With HSE06 hybrid DFT, we obtain for copper(III) oxide (Fdd2) a calculated band gap of 1.43 eV.

With DFT (PBEsol), we obtain for BaSrCaMgCd2Sb2As2 (Cm) (1 + 1 superlattice) (remark: doubtful: the gap is so narrow that the bands may be inverted) an electron effective mass of 0.35 electron masses.

Calculations on cubic perovskite BaNbO3 (Pm-3m) with r2SCAN meta-GGA yield a density of 6.706 g/cm³, a mean distance to the nearest neighbour of 2.220 Å, a lattice constant a of 4.100 Å and a mean distance from Nb to its 6 nearest neighbours of 2.050 Å. In experiments on it, a = 4.039 Å (diffraction).

Calculations on chromium phosphide (P6_3/mmc) with r2SCAN meta-GGA yield a formation energy of -0.41 eV per atom. Experiment gives CrP (Pnma) a formation enthalpy of -106.7 kJ/mol (298 K, relative to red phosphorus).

With HSE06 hybrid DFT, we obtain for AuMgB4 (P6/mmm) (2 + 2 superlattice) (remark: doubtful: it includes the strain energy of another functional's geometry) a formation energy of 0.29 eV per atom.

Calculations on ordered V2Al0.5In0.5C (P-6m2) (1 + 1 superlattice) with r2SCAN meta-GGA yield a density of 6.103 g/cm³, a mean distance to the nearest neighbour of 2.219 Å, a lattice constant a of 2.951 Å, a lattice constant c of 13.33 Å, a mean distance from Al to its 12 nearest neighbours of 2.844 Å and a mean distance from In to its 12 nearest neighbours of 2.927 Å.

Calculations on Ca4LaLuGe2N2 (P4/mmm) (1 + 1 superlattice) with SevenNet-0 (machine-learned potential) yield a formation energy of -0.92 eV per atom.

Calculations on rubidium tetrachloromanganate(II) (I4/mmm) with MGGAC (remark: not the ground state) yield a largest spin moment on one atom of 4.580 μB. When it is measured, the ordered moment is 4.4 μB (tetragonal, for Mn, 4.2 K).

Calculations on Cu2CaO3 (Pmmn) with DFT (PBEsol) yield a formation energy of -1.41 eV per atom.

With MACE-MPA-0 (machine-learned potential), we obtain for AgInS2 (R3m) a volume of 25.6 Å³ per atom. In experiments on AgInS2 (R-3m), the volume is 19.76 Å³/atom (diffraction).

Calculations on RuCoFeGe (P3m1) (3 + 3 superlattice) with TM (remark: doubtful: it includes the strain energy of another functional's geometry) yield a formation energy of -0.25 eV per atom.

Calculations on ordered CaPdAlSi0.5Ge0.5 (Pm) (1 + 1 superlattice) with r2SCAN meta-GGA yield a volume of 20.7 Å³ per atom.

With MACE-MPA-0 (machine-learned potential), we obtain for Ti3Zr3CN2 (P31m) (1 + 1 superlattice) a shear modulus (Hill average) of 56.35 GPa, a Young's modulus (Hill average) of 149.1 GPa, a highest zone-centre vibration of the computed cell of 479.1 cm⁻¹, a Poisson's ratio (Hill average) of 0.323, a longitudinal speed of sound in a polycrystal of 6.107 km/s and a transverse speed of sound in a polycrystal of 3.124 km/s.

With MACE-MPA-0 (machine-learned potential), we obtain for Ni3NbTa (P2_1/m) (2 + 2 superlattice) a shear modulus (Hill average) of 70.73 GPa, a Young's modulus (Hill average) of 186.5 GPa, a Poisson's ratio (Hill average) of 0.319, a longitudinal speed of sound in a polycrystal of 4.966 km/s, a transverse speed of sound in a polycrystal of 2.562 km/s and an elastic Debye temperature of 355.5 K.

Calculations on CoRhPtW (Pma2) (2 + 2 superlattice) with PBEsol+DMFT yield a largest lasting moment of a d shell in the paramagnet of 0.440 μB, a largest instantaneous moment of a d shell of 1.527 μB and a mass enhancement of the quasiparticles of 1.436.

Calculations on TaSi2 (Pnma) with HSE06 hybrid DFT (remark: doubtful: it includes the strain energy of another functional's geometry) yield a formation energy of -0.43 eV per atom. In the lab, TaSi2 (P6222) shows a formation enthalpy of -27.9 kcal/mol (298 K).

Calculations on Zn3CuTi2 (R-3m) with HSE06 hybrid DFT yield a volume of 14.8 Å³ per atom.

Calculations on Tl6Zr (Fm-3m) with r2SCAN-L (remark: doubtful: it includes the strain energy of another functional's geometry) yield a formation energy of 0.13 eV per atom.

With DFT (PBEsol), we obtain for Ti2Si (I4/mcm) a formation energy of -0.73 eV per atom.

Calculations on Hf3Zr3GeBi2 (P-6) (1 + 1 superlattice) with r2SCAN meta-GGA yield a density of 10.66 g/cm³, a mean distance to the nearest neighbour of 2.844 Å, a lattice constant a of 7.877 Å, a lattice constant c of 3.768 Å, a mean distance from Zr to its 8 nearest neighbours of 3.023 Å and a mean distance from Hf to its 8 nearest neighbours of 3.102 Å.

With DFT-LDA, we obtain for ordered Cd0.5Hg0.5Ru2P (C2/m) (2 + 2 superlattice) (remark: doubtful: it includes the strain energy of another functional's geometry) a formation energy of -0.28 eV per atom.

With DFT (PBEsol), we obtain for CdPt5 (Cmmm) a volume of 15.5 Å³ per atom.

With DFT (PBEsol), we obtain for Ba2Au3Al4As (P-4m2) a density of states within about 0.4 eV of the Fermi level of 0.517 states/eV per atom.

With DFT (PBEsol), we obtain for Al2MgSe4 (I-4) a bulk modulus of 36 GPa.

Calculations on FeCoNi2 (P4/mmm) with WC yield a density of states within about 0.4 eV of the Fermi level of 0.807 states/eV per atom, a spin polarisation near the Fermi level of -48.68 % and a largest spin moment on one atom of 2.680 μB.

Calculations on VNbLaSi2C (P4/mmm) (1 + 1 superlattice) with OFR2 yield a density of states within about 0.4 eV of the Fermi level of 0.601 states/eV per atom.

With optB86b-vdW, we obtain for PtIrCe2Si2 (Imm2) (1 + 1 superlattice) (remark: doubtful: it includes the strain energy of another functional's geometry) a formation energy of -0.99 eV per atom.

Calculations on IrCoZr4 (I422) with r2SCAN meta-GGA yield a density of 8.761 g/cm³, a mean distance to the nearest neighbour of 2.764 Å, a lattice constant a of 6.423 Å, a lattice constant c of 5.661 Å and a mean distance from Ir to its 10 nearest neighbours of 2.777 Å.

Calculations on Cu6PtNi (P4/nmm) (2 + 2 superlattice) with r2SCAN meta-GGA yield a volume of 11.9 Å³ per atom.

Calculations on Ga2Co2Sr (Fddd) with WC (remark: doubtful: it includes the strain energy of another functional's geometry) yield a formation energy of -0.23 eV per atom.

Calculations on ordered Hf0.5Ti0.5Ir (Pmmm) (3 + 3 superlattice) with r2SCAN meta-GGA yield a density of 15.77 g/cm³, a mean distance to the nearest neighbour of 2.715 Å, a lattice constant a of 3.583 Å, a lattice constant b of 4.247 Å, a lattice constant c of 12.68 Å and a mean distance from Hf to its 12 nearest neighbours of 2.891 Å.

With MACE-MPA-0 (machine-learned potential), we obtain for aluminum monoselenide (Fm-3m) a longitudinal speed of sound in a polycrystal of 4.524 km/s, a transverse speed of sound in a polycrystal of 2.460 km/s and an elastic Debye temperature of 299.5 K.